DFT results

crystal & space group & case & theory & remark & result & experiment \\
\hline
Ba₃Al₃Ge₂SbO₁₄ & P321 & - & r2SCAN-L & - & CBM effective mass 0.45 m_e & - \\
BeCd₂O₃ & Imm2 & - & MACE-MPA-0+D3(BJ) (machine-learned potential) & - & B_0 124 GPa & - \\
ordered Na₀.₅Li₀.₅AgSrS₂ & Cm & - & DFT (LDA) & - & CBM effective mass 0.20 m_e & - \\
hexagonal BN & - & - & evGW0@r2SCAN & - & theoretical minimum vertical band gap 6.640 eV & BN (hexagonal (layered), P63/mmc): smallest direct gap 6.42 eV (film, 300 K, photocurrent excitation spectroscopy) \\
TiWC & I4₁md & - & DFT (PBEsol) & - & cell volume per atom 12.3 A^3/atom & - \\
Pt₃TeSSe₄ & P3m1 & biaxially strained by +1% in the (0001) plane & rVV10 & - & lowest optical-branch frequency at the BZ center (negative for an imaginary mode) 29.28 cm^-1 & - \\
WRuCoNi & Pmmm & biaxially strained by +1% in the (001) plane & r2SCAN+rVV10 & - & magnetization M 0.29 μ_B/atom & - \\
YScIn₂N₄ & P2/m & - & TM & doubtful & harmonic mean of the directional hole effective masses 0.429 m_e & - \\